Simulation summary

When strontium lead tin oxide (SrPbSnO4) (Cmcm) is calculated with evGW0@PBEsol, the calculated smallest direct gap is 4.012 eV. We ran PET-MAD-S 1.6 (machine-learned potential) on magnesium copper zinc phosphide (Mg3Cu2Zn2P4) (P-3m1) (-1.6% [11-20] uniaxial strain) and found that its mean atomic volume is 16 Å^3/atom. When C18H12N2O2 (C2) (at a pressure of 2 GPa) is calculated with PET-OMat-S+D3(BJ) (machine-learned potential) (remark: without LO-TO splitting), the highest phonon wavenumber at q = 0 (without LO–TO splitting) is 3178 1/cm. We ran r2SCAN on RbCaH3 (Pm-3m) (+1.6% biaxial strain in the (001) plane) and found that its energy difference ΔE with respect to the unstrained lattice is 1.506 meV per atom and its average in-plane stress (σ_xx + σ_yy)/2 (tensile > 0) is 0.928 GPa. We ran MACE-MPA-0 (machine-learned potential) on CoAg6Al intermetallic (P4/mmm) ((001) in-plane biaxial strain of +1.5%) and found that its energy difference ΔE with respect to the unstrained lattice is 1.912 meV per atom and its average in-plane stress (σ_xx + σ_yy)/2 (tensile > 0) is 1.152 GPa. We ran PET-MAD-S 1.6+D3(BJ) (machine-learned potential) on zinc selenide (ZnSe) (R3m) and found that its Voigt–Reuss–Hill shear modulus is 29.18 GPa, its Hill Young's modulus E_H is 75.87 GPa, its stiffness matrix element C11 is 105.2 GPa, its stiffness matrix element C12 is 45.47 GPa, its stiffness matrix element C13 is 36.84 GPa and its stiffness matrix element C33 is 120.0 GPa. Experimentally, ZnSe (F-43m) has a shear modulus of 29.1 GPa and a Young's modulus of 70.3 GPa (polycrystal, CVD material). We ran r2SCAN+D3(BJ)-ATM on BaCuAsF (P4/nmm) and found that its mean atomic volume is 20 Å^3/atom. We ran N12 on tin antimonide (SnSb) (Pmna) and found that its E_f is 0.0 eV atom⁻¹. When VAg5 (P2/m) (at 3 GPa) is calculated with r2SCAN, the total magnetic moment per atom is 0.0 μ_B/atom. We ran PBEsol on Al3BN4 (P-6m2) and found that its E_f is -0.9 eV atom⁻¹. We ran HSE06 on PtCu3Al6 (P3m1) (+2.4% biaxial strain in the (0001) plane) and found that its calculated VBM–CBM gap is 0.0 eV. We ran HSE12s on Cd6Au intermetallic (R-3) (at the lattice parameters of Cd6Cu) and found that its calculated VBM–CBM gap is 0.0 eV. We ran PET-OMat-S (machine-learned potential) on GaAl4N2Sb3 (R3m) and found that its E_f is 0.0 eV atom⁻¹. We ran r2SCAN on cubic perovskite BaTiO3 and found that its min. optical phonon freq. at Γ (imag. as negative) is -225.5 1/cm, its mean clamped-ion dielectric constant is 6.043, its polarization-averaged long-wavelength refractive index is 2.458 and its birefringence (n_e − n_o) is 0.000. When BaTiO3 (Pm-3m) is measured, the refractive index is 2.4 (cubic perovskite, single crystal, paraelectric phase). When BaTiO3 (P4mm) is measured, the electronic permittivity is 5.8 (square of refractive index) and the size of the birefringence is 0.056 (single crystal, at 546 nm, 298 K). When Cd4AsSe2I (Ama2) is calculated with LDA (remark: doubtful: it includes the strain energy of another functional's geometry), the E_f is -0.4 eV atom⁻¹. When Zr2Co2Sn intermetallic (P4/mbm) (+3% [001] uniaxial strain, lateral dimensions fixed) is calculated with BEEF-vdW, the electronic density of states near the Fermi level (within about 0.2 eV) is 0.959 states/eV per atom, the energy difference ΔE with respect to the unstrained lattice is 8.693 meV per atom and the σ (uniaxial, tension positive) is 5.194 GPa. When C5H5BO4 (P21/c) ((001) in-plane biaxial strain of +2.4%) is calculated with LDA, the calculated smallest direct gap is 2.495 eV. When Bi4SSeTe4 (R3m) is calculated with HSE06, the calculated VBM–CBM gap is 0.5 eV. We ran HSE06 on Ni5In2 intermetallic (Cccm) ((001) in-plane biaxial strain of -1.5%) and found that its electronic density of states near the Fermi level (within about 0.4 eV) is 0.412 states/eV per atom, its energy difference ΔE with respect to the unstrained lattice is 4.772 meV per atom and its average in-plane stress (σ_xx + σ_yy)/2 (tensile > 0) is -3.811 GPa. When strontium iron tantalum oxide (Sr2FeTaO6) (P4/mmm) (+3% biaxial strain parallel to (001), zero out-of-plane strain) is calculated with N12-SX, the total magnetic moment per atom is 0.5 μ_B/atom. When NaHSe (P4/nmm) is calculated with BEEF-vdW (remark: doubtful: it relaxed to a cell whose proportions differ from the given one's by over 8%), the stiffness matrix element C13 is 3.30 GPa, the stiffness matrix element C33 is 7.77 GPa, the stiffness matrix element C44 is 1.81 GPa, the median energy of optical transitions is 6.964 eV, the Poisson's ratio (Voigt–Reuss–Hill average) is 0.250 and the longitudinal wave speed c_L in a polycrystal is 2.572 km/s. When Heusler Co2MnGa (Fm-3m) (-1.6% uniaxial strain along [110]) is calculated with MGGAC, the electronic density of states near the Fermi level (within about 0.2 eV) is 0.660 states/eV per atom, the average Fermi velocity is 2.315 10⁵ m/s, the degree of spin polarisation around E_F is 13.24 % and the largest local spin magnetic moment μ_spin is 3.105 μ_B. Experimentally, unstrained Co2MnGa (L21, Fm-3m) has an ordered moment of 3 μB (for Mn). We ran PBEsol on scandium indium hafnium selenide (Sc3In3HfSe8) (R-3m) and found that its stiffness matrix element C44 is 27.59 GPa, its Poisson's ratio (Voigt–Reuss–Hill average) is 0.211, its longitudinal wave speed c_L in a polycrystal is 3.667 km/s, its polycrystalline transverse sound velocity is 2.219 km/s and its θ_D from the mean sound velocity is 249.0 K. We ran HSEsol on dry ice (CO2) and found that its calculated VBM–CBM gap is 8.5 eV.